DFT results

revPBE run on Ni (space group Fm-3m), (001) surface, 8.7 Å film (remark: doubtful) finished: total magnetic moment per atom = 0.68 μB per atom
PBEsol run on HfTiN2 (space group P4/mmm), (110) surface, 6.6 Å film finished: specific surface energy = 1.56 J m-2
PW91 run on CaBe2Ge2(100) surface (space group P4/nmm), 6.0-Å-thick slab (remark: doubtful: it includes the strain energy of another functional's geometry) finished: specific surface energy = 0.92 J m-2
PBE run on RuNiGe2(100) surface (space group P21), 14.1-Å-thick slab finished: E_vac − EF = 4.50 eV
r²SCAN run on WMoC (space group I-4m2), neutral H interstitial, 30-atom cell finished: mean density of states in a window of roughly ±0.4 eV centred on EF = 0.378 states/eV per atom
PBEsol run on orthorhombic RuTe2(010) surface, 16.0-Å-thick slab finished: specific surface energy = 1.17 J m-2
PBE+D3(BJ) run on Zn3SSe2(100) surface (space group Cmc21), 11.7-Å-thick slab finished: electron affinity = 3.67 eV
LDA run on Se (space group P3121), bismuth on a lattice site, 1 out of 27 finished: ΔE_sub = 0.02 eV
PBEsol run on Ag2NiSn (space group Pmn21), (100) surface, 9.1 Å film finished: mean nearest-neighbour (NN) spacing = 2.692 Å, film thickness (nucleus to nucleus) = 7.136 Å, minimum interatomic distance = 2.565 Å
HSE06@PBE run on AlPO4 (space group P21), (001) surface, 9.0 Å film finished: calculated VBM–CBM gap = 5.58 eV [observed: bulk AlPO4 (phase not stated): optical gap 8.1 eV]
PBE run on Ba2AlAs, (010) film, about 8 Å thick (on the ordered crystal's own axes), with In for the outermost Al finished: calculated VBM–CBM gap = 0.00 eV
r²SCAN run on Zn4Se2TeS(100) surface (space group I-42m), 8.5-Å-thick slab finished: mean nearest-neighbour (NN) spacing = 2.333 Å, film thickness (nucleus to nucleus) = 6.417 Å, minimum interatomic distance = 2.194 Å
r²SCAN0 run on Mg5ZnO6 (space group C2/m), neutral oxygen vacancy (next to 5 Mg and 1 Zn), 36 atoms/cell finished: calculated largest Eg near the Fermi energy = 4.813 eV, calculated occupied-unoccupied gap = 4.813 eV
HSE06@PBE run on WMoSe4 (space group P-6m2), neutral molybdenum antisite on the tungsten site, 24 atoms/cell finished: calculated largest Eg near the Fermi energy = 1.236 eV, calculated occupied-unoccupied gap = 1.236 eV [observed: Mo0.5W0.5Se2 (monolayer, P63/mmc): optical gap 1.65 eV (monolayer, 12 K, photoluminescence)]
PBEsol run on Mg2AuCd(110) surface (space group Fm-3m), 9.4-Å-thick slab finished: calculated VBM–CBM gap = 0.00 eV
PET-OMat-S+D3(BJ) (machine-learned potential) run on In3GaSe4 (space group P3m1), phosphorus incorporated on the selenium sublattice (site 1 of 4), 1 out of 16 finished: ΔE_sub = 1.54 eV
PBEsol run on NiAs, (11-20)-oriented slab, about 7 Å thick, with iron in place of the outermost nickel finished: mean density of states in a window of roughly ±0.2 eV centred on EF = 0.755 states/eV per atom, spin polarisation near the Fermi level = -23.05 %, highest spin moment of any atom = 1.517 μ_B
PBE run on Cd3S2Se (space group C2), Te substituting for Se, 1 in 4 finished: ΔE_sub = 0.53 eV
PBE run on SnSiC2 (space group P3m1), neutral carbon vacancy (site 4 of 6), 36 atoms/cell finished: total spin moment ms of the cell = 0.074 μ_B, highest spin moment of any atom = 0.005 μ_B
PBEsol run on Bi4Sb2Te3S6, 2D form finished: calculated VBM–CBM gap = 0.66 eV
PW91 run on rutile SnO2 (space group P42/mnm), (001) surface, 4.8 Å film finished: ionization energy = 6.28 eV [observed: SnO2 (P42/mnm): ionisation energy 7.9 eV]
r²SCAN+D3(BJ) run on Nb6AsP5 (space group C2), W substituting for Nb (site 4 of 4), 1 in 30 finished: ΔE_sub = 1.20 eV
LDA run on Li2FeNiO4(100) surface (space group I-4m2), 3.9-Å-thick slab finished: mean density of states in a window of roughly ±0.2 eV centred on EF = 0.428 states/eV per atom, spin polarisation near the Fermi level = -28.40 %, highest spin moment of any atom = 2.480 μ_B
rev-vdW-DF2 run on NbBiCl (space group P3m1), 2D form, 1 layer thick finished: mean density of states in a window of roughly ±0.2 eV centred on EF = 0.563 states/eV per atom
PBE run on Ga2PSb(11-20) surface (space group P3m1), 8.1-Å-thick slab finished: ionization energy = 4.80 eV
SCAN run on La2Pt3AuSi4 (space group Amm2) (remark: doubtful: it includes the strain energy of another functional's geometry) finished: formation enthalpy = -1.17 eV/atom
HSE06@PBE run on Si2N2O, (110) film, about 9 Å thick, with P for the outermost N finished: calculated VBM–CBM gap = 2.93 eV
PBEsol run on Si2P2S(010) surface (space group Cmc21), 6.3-Å-thick slab finished: specific surface energy = 0.26 J m-2
r²SCAN+D3(BJ)-ATM+SOC run on Pt2TeS3 (space group P-3m1) (remark: doubtful: it includes the strain energy of another functional's geometry) finished: alloy formation enthalpy from the P-3m1 parent compounds PtS2 and PtTe2 = 31.01 meV/atom
HSE06@PBE run on Cs2O, (11-20) film, about 8 Å thick, with K for the outermost Cs finished: calculated VBM–CBM gap = 1.71 eV
PBE run on PtPd3Ni2Si3(010) surface (space group Amm2), 15.9-Å-thick slab finished: calculated VBM–CBM gap = 0.00 eV
PBE+D3(BJ) run on InB3P2Sb2(11-20) surface (space group R3m), 5.6-Å-thick slab finished: E_vac − EF = 4.89 eV